First-principles data

| crystal | symmetry | system | experiment | theory | remark | result |
|---|---|---|---|---|---|---|
| cubic Cs3Sb | Fm-3m | no spin | - | PBE | - | E$_{form}$ -0.34 eV/atom |
| RbReO4 | I-42m | - | - | r²SCAN | - | net magnetization 0.00 μB per atom |
| orthorhombic perovskite lanthanum indium oxide | - | - | - | PBE | - | theoretical minimum direct band gap 2.73 eV |
| CsTl2TaS4 | P-42c | - | - | r²SCAN | - | calculated density 5.57 g/cm3; energy above the lowest-energy combination of other phases 33 meV/atom; E$_{coh}$ per atom 4.11 eV/atom |
| trigonal trimagnesium diarsenide | - | - | - | r2SCAN, quasi-harmonic to first order | - | average linear CTE at 300 K (r2SCAN) 17.8 ppm/K; r2SCAN-calculated mean Grüneisen constant at 300 K 1.68; r2SCAN a-axis CTE at 300 K 15.3 ppm/K; coefficient of thermal expansion α$_{b}$ in the b direction at 300 K calculated with r2SCAN 15.3 ppm/K; thermal expansion coefficient along the c axis at 300 K calculated with r2SCAN 22.7 ppm/K |
| dimagnesium tricarbide | Pnnm | - | - | r²SCAN | - | optical dielectric constant calculated with r2SCAN 5.15 |
| Rb3Sc2CrO6 | C2/m | compare: mixture | - | PBEsol | - | GGA-PBEsol bandgap E$_{g}$ 1.37 eV |
| HgTl$_{4}$TeSe$_{2}$ | Ibam | - | - | r2SCAN+rVV10 | - | theoretical energy gap 0.18 eV |
| Sr2CoO4 | C2/m | - | - | r2SCAN+U | - | calculated density 4.75 g/cm3 |
| FeCoF$_{6}$ | Imma | - | - | r2SCAN+U | - | net magnetization 0.12 μB per atom |
| praseodymium cobaltate | R$\bar{3}$c | - | - | r2SCAN+U | 4f levels left out | theoretical minimum direct band gap 1.72 eV |
| NpLi$_{2}$Te$_{2}$ | I4/mmm | - | - | PBE | - | E$_{form}$ -0.74 eV/atom |
| Ir$_{2}$Mn$_{6}$N | P4/mmm | - | - | r²SCAN | the magnetic order is undecided | E(lowest non-FM order) − E(FM) -318 meV per magnetic atom |
| thiospinel Co$_{2}$ZnS$_{4}$ | - | - | - | HSE06 | - | theoretical energy gap 1.73 eV |
| RbBOF2 | Pnma | - | - | r²SCAN | - | theoretical minimum direct band gap 6.20 eV |
| Na2Co3S6 | P-31m | - | - | PBE | - | largest site-resolved magnetic moment 0.17 μB; magnetization 0.05 T; abs(P(E$_{F}$)) 46 %; E(lowest non-FM order) − E(FM) 2 meV per magnetic atom |
| KAsF6 | R-3 | - | - | r2SCAN+rVV10 | - | net magnetization 0.00 μB per atom |
| uranic oxide | Cmcm | - | UO3 (Pm-3m): band gap = 2.17 eV (experimental value quoted from Idriss) | r2SCAN+rVV10 | - | theoretical energy gap 2.03 eV |
| MgCuP | Pnma | - | - | HSEsol | - | net magnetization 0.00 μB per atom |
| ScLaSiO$_{5}$ | C2/c | - | - | PBE | - | volume per atom 13.2 A^3/atom |
| sodium metaplumbate | Immm | - | - | HSE06 | - | theoretical energy gap 1.54 eV |
| AlBe$_{2}$CN | Pnma | - | - | r²SCAN | - | calculated density 2.82 g/cm3; energy above the lowest-energy combination of other phases 135 meV/atom; E$_{coh}$ per atom 5.41 eV/atom |
| TlZr$_{3}$ | Pm$\bar{3}$n | - | - | r²SCAN | - | bulk modulus B$_{0}$ 103 GPa |
| EuRh5InAs2 | P4/mmm | - | - | PBE | - | theoretical energy gap 0.00 eV |
| Os$_{5}$TaLu$_{2}$Si$_{2}$ | P4/mbm | - | - | PBE | - | volume per atom 16.3 A^3/atom |
| SrBaSbH | Cmcm | - | - | HSE06 | - | volume per atom 32.0 A^3/atom |
| AgCeSb$_{2}$ | P4/nmm | - | saturation moment per atom = 0.1 μB (tetragonal ZrCuSi2 type, single crystal, 2 K, SQUID magnetometry) | PBE | - | net magnetization 0.00 μB per atom |
| LiNd2RuO6 | P21/c | - | - | r²SCAN | 4f levels left out | theoretical minimum direct band gap 1.27 eV |
| Sn$_{3}$Pb | P$\bar{6}$m2 | - | - | r²SCAN | - | calculated density 7.51 g/cm3; energy above the lowest-energy combination of other phases 184 meV/atom; E$_{coh}$ per atom 2.97 eV/atom; D(E$_{F}$) 0.49 per eV per atom |
| CaAgPO$_{4}$ | P3m1 | - | - | HSE06 | - | theoretical energy gap 4.17 eV |
| stannite Cu2CdSnS4 | I-42m | - | band gap = 1.29 eV (stannite, direct) | r²SCAN | - | theoretical energy gap 0.29 eV |
| MnLi$_{3}$PS | P4/nmm | - | - | r2SCAN+rVV10 | - | volume per atom 15.7 A^3/atom |